## Ge1 N8 Si5 (Pm, no. 6), (001)-plane biaxial strain: +1%
DFT (PBE) results
remark: doubtful
strain energy E_s: 2.880 meV/atom

## C6 Ge1 Si5 (P3m1, no. 156)
GFN1-xTB (tight binding) results
cell volume per atom: 11.4 Å^3/atom

## intermetallic Au6InSn (P4/mmm, no. 123)
DFT (PBE) results
remark: doubtful
lattice parameter c: 8.525 Å

## aluminum tantalum oxide AlTaO4 (C2/m, no. 12), under uniaxial strain of -1.5% in the [010] direction
DFT (PBE) results
cell volume per atom: 12.0 Å^3/atom
experimental value: unstrained AlTaO4 (C2/m): volume 11.73 Å³/atom (diffraction)

## intermetallic RuCo2Ni (P-6m2, no. 187)
PET-OMat-S (machine-learned potential) results
remark: without LO-TO splitting
highest phonon wavenumber at q = 0 (without LO–TO splitting): 272 cm-1

## Ba1 Bi1 Na1 O6 Zr1 (F-43m, no. 216)
HSE06@PBE results
calculated smallest valence-to-conduction band gap at the same k-point: 2.889 eV

## niobium telluride Nb3Te4 (P63/m, no. 176)
rSCAN results
calculated bandgap: 0.00 eV
experimental value: band gap 0 eV (Nb3Te4 type, a metal, no gap)

## Cu1 Ge1 S5 Sb2 (P3m1, no. 156)
DFT (PBE) results
density of states within about 0.2 eV of the Fermi energy: 0.465 states/eV per atom

## W3MoO12 (P4), -3% biaxial strain in the (001) plane
DFT (PBE) results
harmonic average of the effective mass of holes over crystal directions: 1.265 m0
strain energy E_s: 11.12 meV/atom
mean in-plane stress σ_∥ (positive = tensile): -4.641 GPa

## Br3 Cs2 F3 Pt1 (Fmm2, no. 42)
DFT-LDA results
remark: doubtful: it includes the strain energy of another functional's geometry
formation energy: -1.79 eV atom⁻¹

## Ge7Se6Te (C2/m)
DFT-LDA results
isotropic shear modulus μ (Hill approximation): 51.83 GPa
modulus of elasticity (Hill average): 123.9 GPa
ν_VRH: 0.195
longitudinal sound velocity v_l (polycrystalline): 4.742 km s⁻¹
S-wave velocity of the polycrystalline material: 2.919 km s⁻¹
Debye characteristic temperature from elastic data: 344.1 K

## vanadium iron carbide VFeC (P3m1, no. 156)
SevenNet-0 (machine-learned potential) results
lowest ω_opt(Γ) (< 0 if imaginary): 187.4 cm-1